DFT results

We ran PET-MAD-S 1.6 (machine-learned potential) on CuPt-ordered InGaP2 (#160) and found that its atomic volume is 23 Å3/atom.
When the (010) surface of Hf2ZrTi2N5 (Imm2) (6.6 Å film) is calculated with r²SCAN+rVV10, the calculated bandgap is 0.0 eV.
We ran LDA on the (11-20) surface of CaZn2Sb2 (P-3m1) (4.4 Å film) and found that its calculated bandgap is 1.2 eV. In experiments on bulk CaZn2Sb2 (P-3m1), the band gap is 0.26 eV (polycrystal, thermal gap from the Seebeck maximum).
We ran EAM (force field) on Fe3PtNi2 (C2/m) and found that its G_Hill is 46.45 GPa, its VRH Young's modulus is 127.2 GPa, its VRH Poisson's ratio is 0.369, its polycrystalline longitudinal sound velocity is 4.408 km/s, its polycrystalline transverse sound velocity is 2.009 km/s and its Debye temperature Θ_D from the average sound velocity is 298.3 K.
When the (11-20) surface of LaCuGe (P63/mmc) (8.6 Å film) is calculated with PBEsol, the work function φ is 3.5 eV.
We ran PBE0@PBE on Ge2N2O (#36) and found that its calculated bandgap is 5.0 eV.
We ran PBE+D3 on the point defect V_S^{0} (site 4 of 6) in MgZn5S6 (#8) (36-atom supercell, elemental reference states) (remark: doubtful: it includes the strain energy of another functional's geometry) and found that its formation enthalpy is 4.1 eV.
We ran PBE on the (11-20) surface of BAlAsSb (R3m) (7.8 Å film) and found that its average nearest-neighbor distance is 2.210 angstrom, its distance between the top and bottom atomic planes of the slab is 6.626 angstrom and its shortest interatomic distance is 2.032 angstrom.
When the point defect Si_Ti^{0} in TiSi (titanium monosilicide) (#65) (Si-rich limit, 32-atom supercell) is calculated with r2SCAN, the formation enthalpy is 0.5 eV.
When a neutral Ti-on-Zr antisite in ZrTiSi2 (Pmc21) (32-atom cell, from the pure elements) is calculated with r2SCAN, the formation enthalpy is 0.4 eV.
We ran PET-MAD-S 1.6 (machine-learned potential) on Cd2Zn2S3Te (P3m1) and found that its elastic constant C44 is 16.41 GPa and its VRH Poisson's ratio is 0.344.
We ran LDA on Mo4S7Se (#156) and found that its calculated largest gap near E_F is 0.551 eV and its calculated ε(lowest unoccupied) − ε(highest occupied) is 0.551 eV.
When the Na2Li2TeSe(11-20) surface (#160) (film thickness 4.7 Å) is calculated with r²SCAN+D3(BJ), the ionisation energy is 4.6 eV.
When MgCd4S4Te (I-4m2) is calculated with LAK (remark: doubtful: it includes the strain energy of another functional's geometry), the formation enthalpy is -1.0 eV/atom.
We ran PET-OMat-S (machine-learned potential) on the point defect Te_P in 3C-gallium phosphide (substitution level 1/27) and found that its substitution energy is 0.7 eV.
We ran WC on a (001) film of WMo (about 13 Å thick ({110} on the underlying cubic axes)) and found that its calculated bandgap is 0.0 eV.
We ran PBE on B1 strontium sulfide and found that its average ε_∞ is 4.651, its orientationally averaged refractive index in the long-wavelength limit is 2.156 and its birefringence (n_e − n_o) is 0.000. When SrS (Fm-3m) is measured, the electronic permittivity is 4.4 (rock-salt) and the refractive index is 2.107 (at 589 nm, tabulated sodium D-line value).
When In6AsSb5 (P3m1) is calculated with r2SCAN, the formation enthalpy is -0.3 eV/atom.
We ran PBE on the point defect B_C in Ti2CN (#141) (doped with 25% boron) and found that its DOS within ~0.4 eV of E_F is 0.291 states/eV per atom.
When YbBiSb (#38) is calculated with PET-OMat-S (machine-learned potential), the softest optical mode frequency at q = 0 (negative if unstable) is 13.56 cm⁻¹.
We ran HSE06 on the point defect V_P^{0} (site 2 of 2) in In5P3As2 (#8) (30-atom simulation cell) (remark: doubtful) and found that its calculated largest gap near E_F is 0.616 eV, its total spin moment per cell is 0.500 μB and its max. atomic spin moment m_s is 0.115 μB. When In5P3As2 (alloy, F-43m) is measured, the band gap is 0.93 eV (film, 4 K, photoluminescence).
When the point defect Zr_Pb^{0} (5-fold site) in Pb3ZrTi2O9 (#8) (30-atom supercell, elemental reference states) is calculated with PET-OMAD-S (machine-learned potential), the formation enthalpy is -2.5 eV.
When a freestanding sheet of Hf3S2Se2Te2 (#12) (1L nanosheet) is calculated with rev-vdW-DF2, the average nearest-neighbor distance is 2.653 angstrom, the vertical height h between the lowest and highest atoms is 3.809 angstrom, the a-axis lattice constant is 3.776 angstrom and the cell parameter along the b axis is 19.53 angstrom.
We ran PBEsol on Nb substituting for W in WMo3 (P4/mmm) (under +1.5% of biaxial strain in the (001) plane, 12.5% Nb) and found that its a-axis lattice constant is 3.181 angstrom, its lattice constant c is 6.226 angstrom, its average distance from the impurity site to the 8 nearest atoms is 2.753 angstrom and its relative change in volume per atom is 0.149 %.